{"compound": "Yb2OS2", "space_group": "P2_1/c", "system": "(010) surface, 6.7 Å slab", "method": "GAM", "remark": "4f levels left out", "E_vac − E_CBM [eV]": 3.6}
{"compound": "Ag2ThBa2Se5", "space_group": "C2/m", "system": "(010) surface, 8.7 Å slab", "method": "PBEsol", "E_vac − E_CBM [eV]": 3.3}
{"compound": "CoRhP", "space_group": "P4/nmm", "method": "r2SCAN", "V/N [Å3/atom]": 12}
{"compound": "Ba4SbAsH2", "space_group": "Imma", "method": "PBEsol", "V/N [Å3/atom]": 29}
{"compound": "Ga2PSb", "space_group": "I-42d", "system": "(110) surface, 8.2 Å slab", "method": "r2SCAN", "IP [eV]": 5.1}
{"compound": "Na2H4AlO4Cl", "space_group": "P4/nmm", "system": "N substituting for O, 1 in 16", "method": "BLYP", "total magnetization of the cell [Bohr magnetons]": 1, "largest on-site spin moment [Bohr magnetons]": 0.826}
{"compound": "PdFe4Hf", "space_group": "F-43m", "system": "neutral Hf antisite on the Pd site, 24-atom host supercell", "method": "r2SCAN", "N(E) within ~0.4 eV of E_F [states/eV per atom]": 0.673, "degree of spin polarisation around E_F [%]": -48.05, "total magnetization of the cell [Bohr magnetons]": 35.31, "largest on-site spin moment [Bohr magnetons]": 2.579}
{"compound": "SnAgSc", "space_group": "P6_3mc", "system": "substitutional Cd impurity at the Sn site, 1 in every 12 substituted", "method": "r2SCAN", "N(E) within ~0.4 eV of E_F [states/eV per atom]": 0.306}
{"compound": "Zn2CdMgTe4", "space_group": "P3m1", "method": "r2SCAN+rVV10", "formation energy from the elements [eV/atom]": -0.6}
{"compound": "Al2IrHf", "space_group": "Cmcm", "system": "(010) surface, 9.6 Å slab", "method": "rev-vdW-DF2", "N(E) within ~0.2 eV of E_F [states/eV per atom]": 0.473}
{"compound": "CrCuAl", "space_group": "P4/nmm", "system": "(101) surface, 8.3 Å film", "method": "r2SCAN", "work function φ [eV]": 4.0}
{"compound": "L12 Pt3Cr", "space_group": "Pm-3m", "method": "PBEsol", "total magnetic moment per atom [μ_B/atom]": 0.7, "experiment": "saturation moment per atom 0.63 μB (spontaneous magnetization)"}